DFT results

With DFT (PBE), we obtain for rock-salt SrS (Fm-3m) a static dielectric constant κ of 11.9. Experiment gives it a static permittivity of 9.4.
Calculations on the (11-20) facet of B3N2P (P3m1, No. 156) (5.5 Å thin film) with DFT (PBEsol) yield a calculated smallest direct gap of 1.039 eV.
Calculations on a silicon dopant on a carbon site in rocksalt hafnium carbide (1-in-27 replacement) with r2SCAN meta-GGA (remark: doubtful) yield a substitutional energy of 3.33 eV.
Calculations on a sulfur dopant on a selenium site in rocksalt lead selenide (1-in-16 replacement) with PBE0@PBE yield a calculated largest eigenvalue gap in the neighborhood of the Fermi level of 1.123 eV and a calculated energy separation between the highest filled and lowest empty states of 1.123 eV. In experiments on undoped PbSe (Fm-3m), the band gap is 0.28 eV (direct).
With DFT (PBE), we obtain for the (11-20) facet of HfNbC2 (R-3m, No. 166) (9.7 Å thin film) a workfunction of 3.63 eV.
Calculations on a neutral Mo vacancy in 2H-MoSe2 (P63/mmc) (under +3.6% of biaxial strain in the (0001) plane, 24-atom cell) with DFT-LDA yield a max. atomic spin moment m_s of 0.000 μB.
With HSE06 hybrid DFT, we obtain for the (001) facet of cesium triiodide (CsI3) (Pnma, No. 62) (15.7 Å thin film) a calculated band gap of 2.83 eV. Experiment gives bulk CsI3 (Pnma) a band gap of 1.79 eV (single crystal).
Calculations on the (001) surface of Co2Pd (Immm) (4.0 Å film) with MEAM (force field) yield a surface energy of 2.01 J m⁻².